r2SCAN, on the structure from HSE06 run on Be3SeS2 (space group Cmc21) finished: electronic permittivity in r2SCAN = 5.17
DFT (r2SCAN) run on Zr5Sb4 (space group P63/mcm) finished: shear modulus = 51 GPa, Young's modulus = 134 GPa
DFT (r2SCAN) run on Sn3GeO8 (space group P-421m) finished: net magnetic moment = 0.0 μB/atom
r2SCAN+rVV10 run on WMo2Te6 (space group Cmcm), neutral Va_Mo center, Mo-rich finished: formation energy = 3.9 eV
DFT (r2SCAN) run on ZrSeS (space group P-3m1) finished: volume = 25 Å³/atom
r2SCAN+rVV10 run on EuIn14SiTe8Se16 (space group P1) (remark: the magnetic order is undecided) finished: net magnetic moment = 0.2 μB/atom
r2SCAN+rVV10 run on Al8O7Cl8 (space group P-1) finished: formation energy = -2.5 eV/atom
HSE06+D3 run on HgZnAsI (space group Pmma) finished: net magnetic moment = 0.0 μB/atom
hybrid DFT (HSE06) run on CaLuAl3O7 (space group P-1) finished: volume = 14 Å³/atom
DFT (r2SCAN) run on BaUO4(102) (space group Pbcm) finished: ionization energy = 5.8 eV
HSEsol run on NaLi6Pb8Cl24 (space group C2) finished: formation energy = -1.4 eV/atom
DFT (r2SCAN) run on quaternary Heusler MnCoRhSn (space group F-43m) finished: largest atomic moment = 3.72 μB, magnetisation = 1.04 T, size of the spin polarisation at Fermi level = 43 %, lead of parallel spins over the best other order = 145 meV per magnetic atom; vs experiment: saturation moment per atom 1.208 μB (5 K, SQUID magnetometry)
hybrid DFT (HSE06) run on KB4C2N3 (space group Cmcm) finished: calculated band gap = 2.7 eV
r2SCAN+rVV10 run on Nb3Se8Br4 (space group P2/m) finished: mean surface energy of the equilibrium shape = 0.20 J/m², share of the equilibrium shape on its main form of face = 33 %, flatness of the equilibrium shape = 1.57, elongation of the equilibrium shape = 1.52, sphericity of the equilibrium shape = 0.85, formation energy of a 5 nm particle = -0.747 eV per atom
hybrid DFT (HSE06) run on ZnTiN2 (space group P21) finished: calculated least direct gap = 2.92 eV
DFT (r2SCAN) run on Y3BiO6 (space group P-1) finished: density = 6.04 g/cm³, energy above competing phases = 83 meV/atom, cohesive energy = 6.32 eV/atom
r2SCAN+rVV10 run on ThSb3N (space group P21/m) finished: mean surface energy of the equilibrium shape = 0.61 J/m², share of the equilibrium shape on its main form of face = 30 %, flatness of the equilibrium shape = 1.37, elongation of the equilibrium shape = 1.35, sphericity of the equilibrium shape = 0.86, formation energy of a 5 nm particle = -0.675 eV per atom
r2SCAN+rVV10 run on Cd5Te4Se(11-20) (space group P3m1) finished: ionization energy = 5.6 eV
DFT (r2SCAN) run on sulvanite-type Cu3TaTe4(111) (remark: may be polar) finished: surface energy = 0.6 J/m2
DFT (r2SCAN) run on Sr8O7 (space group Fm-3m) finished: formation energy = -2.7 eV/atom
DFT (r2SCAN) run on NiB4(10-17) (space group R-3m), no spin finished: work function = 5.5 eV
DFT (r2SCAN) run on WMoB (space group Fmmm) finished: formation energy = -0.3 eV/atom
r2SCAN+rVV10 run on Al7Sb5Te3 (space group R3m), neutral Va_Al center finished: change of the net moment by a vacancy = 0.00 μB
DFT (r2SCAN) run on Cu3PSe2S2 (space group P-421m) finished: shear modulus = 33 GPa, Young's modulus = 86 GPa
hybrid DFT (HSE06) run on AuInO2 (space group C2/m) finished: calculated least direct gap = 0.97 eV
DFT (r2SCAN) run on Sc2ON (space group I41/amd), (001) surface finished: surface energy = 1.4 J/m2
r2SCAN+rVV10 run on Sr3SnO (space group R-3m) finished: volume = 27 Å³/atom
DFT (r2SCAN) run on Hf3Pb2C2 (space group C2/m) finished: density = 12.32 g/cm³, energy above competing phases = 62 meV/atom, cohesive energy = 6.40 eV/atom, states at Fermi level = 0.32 per eV per atom
DFT (r2SCAN) run on LiZnAlAs2 (space group P-4m2) finished: density = 4.28 g/cm³, energy above competing phases = 55 meV/atom, cohesive energy = 3.04 eV/atom
DFT (r2SCAN) run on TaW2B2(201) (space group P4/mbm) finished: surface energy = 2.7 J/m2
HSEsol run on ZrIr2Zn (space group P4/mmm) finished: density = 14.90 g/cm³, energy above competing phases = 22 meV/atom
DFT (r2SCAN) run on Ti5Ta3Al2B4C4 (space group P63/mmc) finished: shear modulus = 175 GPa, Young's modulus = 416 GPa